First-principles data

crystal  symmetry  case  expt.  functional  remark  result
TaNbIr$_{4}$Al$_{6}$  I4/mmm, tetragonal  -  -  PBEsol+SOC  -  N(E) within ~0.4 eV of E$_{F}$ 0.279 states/eV per atom
Ta$_{2}$NbRu$_{6}$Pt$_{3}$  C2/m, monoclinic  at 4 gigapascals  -  r²SCAN+rVV10+SOC  -  N(E) within ~0.4 eV of E$_{F}$ 0.669 states/eV per atom
Cd$_{3}$PbS$_{4}$  Pm-3m, cubic  -  -  DFT-PBEsol  -  N(E) within ~0.4 eV of E$_{F}$ 0.128 states/eV per atom; VRH shear modulus G 32.96 GPa; E$_{Hill}$ 86.12 GPa; highest Γ-point phonon frequency of the simulation cell 231.6 1/cm; ν (Hill average) 0.306; longitudinal sound speed in the polycrystalline material 4.229 km s⁻¹
CaMgAgAu  Cm, monoclinic  -  -  DFT-r2SCAN  -  N(E) within ~0.4 eV of E$_{F}$ 0.436 states/eV per atom; highest Γ-point phonon frequency of the simulation cell 255.2 1/cm; energy relative to the composition-weighted average of CaMgAu$_{2}$ and CaMgAg$_{2}$ in their R-3m forms -14.50 meV atom⁻¹
Mg$_{3}$Pd$_{6}$Ag$_{2}$Au  C2/m, monoclinic  biaxially strained by +0.8% in the (001) plane  -  DFT-HSE06  -  N(E) within ~0.4 eV of E$_{F}$ 0.213 states/eV per atom; E(ε) − E(0) 1.458 meV atom⁻¹; ⟨σ$_{∥}$⟩ (tension positive) 1.799 GPa
Sc$_{4}$ZrZn  P4/mmm, tetragonal  -  -  DFT-PBEsol  -  N(E) within ~0.4 eV of E$_{F}$ 1.303 states/eV per atom
PtAu$_{3}$  P4/mmm, tetragonal  -  -  DFT-r2SCAN  -  N(E) within ~0.4 eV of E$_{F}$ 0.410 states/eV per atom
InAlB$_{2}$Sb$_{2}$P$_{2}$  Pmm2, orthorhombic  -  -  DFT-HSE06  -  N(E) within ~0.4 eV of E$_{F}$ 0.247 states/eV per atom
ZrNb$_{5}$N$_{6}$  P-6m2, hexagonal  -  -  DFT (LDA)  -  N(E) within ~0.4 eV of E$_{F}$ 0.258 states/eV per atom
Mg2InRu3Ir3Sn3  Imm2  -  -  DFT-HSE06  -  N(E) within ~0.4 eV of E$_{F}$ 0.167 states/eV per atom; energy relative to the composition-weighted average of MgRuIrSn and InRuIrSn in their F-43m forms -37.45 meV atom⁻¹
BaGaSi  P-6m2, hexagonal  -  -  DFT-HSE06  -  N(E) within ~0.4 eV of E$_{F}$ 0.371 states/eV per atom; energy relative to the composition-weighted average of BaSi$_{2}$ and BaGa$_{2}$ in their P-3m1 forms -46.25 meV atom⁻¹
Sc$_{4}$MgZn$_{3}$Sn$_{4}$  Imm2, orthorhombic  -  -  DFT (LDA)  -  N(E) within ~0.4 eV of E$_{F}$ 0.464 states/eV per atom
TaTiB$_{4}$  Pmmm, orthorhombic  superlattice period 1 + 1  -  rSCAN  -  N(E) within ~0.4 eV of E$_{F}$ 0.234 states/eV per atom
Pb$_{5}$SnS$_{5}$Te  P3m1, trigonal  -  -  vdW-DF-cx  -  N(E) within ~0.4 eV of E$_{F}$ 0.081 states/eV per atom
TaTi3S4Se4  P3m1  -  -  rVV10  -  N(E) within ~0.4 eV of E$_{F}$ 0.603 states/eV per atom; VRH shear modulus G 15.92 GPa; E$_{Hill}$ 42.82 GPa; C$_{11}$ 137.3 GPa; C$_{12}$ 48.27 GPa; C$_{13}$ 16.67 GPa
CoAg$_{7}$  Fmmm, orthorhombic  -  -  r²SCAN+rVV10  -  N(E) within ~0.4 eV of E$_{F}$ 0.304 states/eV per atom; maximum atom-resolved spin moment 2.051 μ_B
YPb$_{2}$  P2$_{1}$/m, monoclinic  -  -  rev-vdW-DF2  doubtful  N(E) within ~0.4 eV of E$_{F}$ 0.590 states/eV per atom
SrAgBr$_{6}$  P-1, triclinic  -  -  rev-vdW-DF2  -  N(E) within ~0.4 eV of E$_{F}$ 0.328 states/eV per atom
ZrNb$_{3}$N$_{4}$  Pm-3m, cubic  -  -  DFT-r2SCAN  -  N(E) within ~0.4 eV of E$_{F}$ 0.454 states/eV per atom
Ni$_{3}$Cu$_{2}$Ga  P2/m, monoclinic  -  -  BEEF-vdW  -  N(E) within ~0.4 eV of E$_{F}$ 0.749 states/eV per atom
LaMnSi$_{3}$  Fmm2, orthorhombic  -  -  DFT-HSE06  -  N(E) within ~0.4 eV of E$_{F}$ 0.415 states/eV per atom
Sc$_{4}$Ga$_{3}$Si$_{5}$  Cm, monoclinic  -  -  DFT-r2SCAN  -  N(E) within ~0.4 eV of E$_{F}$ 0.457 states/eV per atom
bcc In  -  -  In (I4/mmm): plasma energy = 10.9 eV (unrestricted Drude plus two-Lorentz fit)  DFT-r2SCAN  -  N(E) within ~0.4 eV of E$_{F}$ 0.445 states/eV per atom; free-carrier plasma energy averaged over all directions 10.77 eV; mean ρ$_{0}$ × λ over crystal directions 6.994 10⁻¹⁶ Ω m²
In2Ga3BSb6  Pmm2  -  -  AM05  -  N(E) within ~0.4 eV of E$_{F}$ 0.095 states/eV per atom
IrRhPt$_{10}$  C2/m, monoclinic  biaxially strained by +4.5% in the (001) plane  -  v2-sregTM  -  N(E) within ~0.4 eV of E$_{F}$ 1.519 states/eV per atom
Hf$_{5}$ZrO$_{6}$  P-6, hexagonal  [1-100]–[0001] shear strain: +1.5%  -  DFT-r2SCAN  -  N(E) within ~0.4 eV of E$_{F}$ 0.042 states/eV per atom; E(ε) − E(0) 1.270 meV atom⁻¹; shearing stress 2.168 GPa
TiSe  Pnma, orthorhombic  -  -  DFT-r2SCAN  -  N(E) within ~0.4 eV of E$_{F}$ 0.572 states/eV per atom
CdMnSn  P4/nmm  -  -  PBEsol+SOC  not the ground state  N(E) within ~0.4 eV of E$_{F}$ 0.709 states/eV per atom; maximum atom-resolved spin moment 3.402 μ_B; largest magnitude of the atomic orbital moment μ$_{L}$ 0.013 μ_B
ZnPdCu$_{2}$  P4/mmm, tetragonal  -  -  DFT-r2SCAN  -  N(E) within ~0.4 eV of E$_{F}$ 0.225 states/eV per atom; highest Γ-point phonon frequency of the simulation cell 246.5 1/cm
ordered Cu$_{5}$Sn$_{0.5}$Ge$_{0.5}$  C2/m, monoclinic  at 6 gigapascals  -  DFT (LDA)  -  N(E) within ~0.4 eV of E$_{F}$ 0.269 states/eV per atom
Sc3NbO  Pm-3m  -  -  DFT-PBEsol  -  N(E) within ~0.4 eV of E$_{F}$ 1.051 states/eV per atom
Sc$_{3}$CoPd$_{2}$Ag$_{3}$Zn$_{3}$  Imm2, orthorhombic  -  -  DFT-PBEsol  -  N(E) within ~0.4 eV of E$_{F}$ 0.588 states/eV per atom; electron spin polarization in an energy window around E$_{F}$ -3.46 %; highest Γ-point phonon frequency of the simulation cell 250.4 1/cm; maximum atom-resolved spin moment 0.569 μ_B; energy relative to the composition-weighted average of ScPdAgZn and ScCoAgZn in their F-43m forms -4.939 meV atom⁻¹